First-principles data

At the r2SCAN level, Ti<sub>2</sub>HgC<sub>2</sub> (P4mm) shows an electronic DOS in a window of about ±0.4 eV centered on the Fermi energy of 0.280 states/eV per atom.
When TiCo2Sn (Fm-3m) is measured, the ordered moment is 1.03 μB (for Co, Moment per Co). According to WC, Heusler TiCo<sub>2</sub>Sn (Fm-3m) has an electronic DOS in a window of about ±0.4 eV centered on the Fermi energy of 0.518 states/eV per atom, a spin polarization near E<sub>F</sub> of 8.44 % and a maximum site-projected spin moment of 0.993 Bohr magnetons.
According to PBE, neutral Ti<sub>Hf</sub> in HfTiN (Pmn2<sub>1</sub>) (periodic cell with 24 atoms) has an electronic DOS in a window of about ±0.4 eV centered on the Fermi energy of 0.513 states/eV per atom.
According to GFN1-xTB (tight binding), neutral V<sub>Mo</sub> (site 1 of 2) in NbWMo<sub>2</sub>S<sub>8</sub> (Pmm2) (periodic cell with 24 atoms) has an electronic DOS in a window of about ±0.4 eV centered on the Fermi energy of 0.563 states/eV per atom.
At the PBE level, neutral B<sub>i</sub> in MoAl<sub>12</sub> (Im-3) (periodic cell with 26 atoms) shows an electronic DOS in a window of about ±0.4 eV centered on the Fermi energy of 0.297 states/eV per atom.
At the SCAN level, W<sub>Zr</sub> (next to 10 Si and 4 Zr) in HfZr<sub>3</sub>Si<sub>8</sub> (C222) (with 16.7% tungsten) shows an electronic DOS in a window of about ±0.4 eV centered on the Fermi energy of 0.274 states/eV per atom.
According to PBE, Ba substituting for La in CaCu5-type LaNi5 (P6/mmm) (16.7% Ba) has an electronic DOS in a window of about ±0.4 eV centered on the Fermi energy of 1.139 states/eV per atom, a spin polarization near E<sub>F</sub> of -36.16 %, a M<sub>tot</sub> per cell of 9.028 Bohr magnetons and a maximum site-projected spin moment of 0.369 Bohr magnetons.
At the rVV10 level, B<sub>N</sub> (next to 3 Hf and 3 Zr) in Hf<sub>2</sub>Zr<sub>2</sub>TiN<sub>5</sub> (R-3m) (with 6.67% boron) shows an electronic DOS in a window of about ±0.4 eV centered on the Fermi energy of 0.331 states/eV per atom.
At the SCAN level, Ba<sub>2</sub>NbTiO<sub>6</sub> (P4/mmm) shows an electronic DOS in a window of about ±0.4 eV centered on the Fermi energy of 0.215 states/eV per atom.
According to r2SCAN, N<sub>B</sub> (next to 4 Hf and 2 Ta) in HfTaB<sub>2</sub> (P4/mmm) (site fraction 1/16) has an electronic DOS in a window of about ±0.4 eV centered on the Fermi energy of 0.293 states/eV per atom.
At the LDA level, W<sub>Ta</sub> in TaVC<sub>2</sub> (R-3m) (site fraction 1/7) shows an electronic DOS in a window of about ±0.4 eV centered on the Fermi energy of 0.431 states/eV per atom.
At the PBE level, neutral Te<sub>Se</sub> in ZrSeTe (P-6m2) (periodic cell with 24 atoms) shows an electronic DOS in a window of about ±0.4 eV centered on the Fermi energy of 0.512 states/eV per atom.
At the PBEsol level, Ta<sub>4</sub>N<sub>5</sub> (I4/m) shows an electronic DOS in a window of about ±0.4 eV centered on the Fermi energy of 0.199 states/eV per atom.
At the LDA level, tetragonal tungsten silicide (I4/mmm) shows an electronic DOS in a window of about ±0.4 eV centered on the Fermi energy of 0.127 states/eV per atom.
According to r2SCAN, neutral H<sub>i</sub> in dhcp palladium (periodic cell with 36 atoms) has an electronic DOS in a window of about ±0.4 eV centered on the Fermi energy of 1.695 states/eV per atom.
According to PBE, neutral V<sub>W</sub> in WMo (Cmmm) (periodic cell with 32 atoms) has an electronic DOS in a window of about ±0.4 eV centered on the Fermi energy of 0.561 states/eV per atom.